{"formula": "HfNbN", "sg": "#156", "case": "with the lattice vectors of HfMoN", "xc": "PW91", "density of states within about 0.2 eV of the Fermi level [states/eV per atom]": 0.247, "mean Fermi velocity [10⁵ m/s]": 3.604}
{"formula": "hexagonal nickel sulphide", "case": "10 GPa", "xc": "DFT-LDA", "volume [Å³/atom]": 11.9, "observed": "NiS (P63/mmc) at ambient pressure: volume = 13.71 Å³/atom (300 K, diffraction)"}
{"formula": "D022 tantalum trialuminide", "sg": "#139", "case": "biaxially strained by -3.6% in the (110) plane, cell otherwise fixed", "xc": "DFT (PBEsol)", "mean distance to the nearest neighbour [Å]": 2.610, "shortest distance from Ta to its first shell of neighbours [Å]": 2.610, "longest distance from Ta to its first shell of neighbours [Å]": 2.781}
{"formula": "lanthanum hexaboride", "sg": "#221", "xc": "DFT (PBEsol)", "formation energy [eV/atom]": -0.56, "observed": "formation enthalpy = -400.4 kJ/mol (298 K, solution calorimetry in Pt)"}
{"formula": "B32 NaIn", "case": "+2.4% equibiaxial strain in (001)", "xc": "DFT (r2SCAN)", "remark": "without LO-TO splitting", "highest zone-center phonon frequency [cm-1]": 172}
{"formula": "Pt", "sg": "Fm-3m", "xc": "DFT (r2SCAN)", "electrons' mean free path at 300 K [nm]": 5.059}
{"formula": "Mo2CAl", "sg": "P-6m2", "xc": "DFT-LDA", "volume [Å³/atom]": 12.7}
{"formula": "rock-salt NaCl", "sg": "#225", "xc": "DFT (PBE)", "calculated band gap [eV]": 5.02, "observed": "band gap = 8.44 eV (rock salt (B1))"}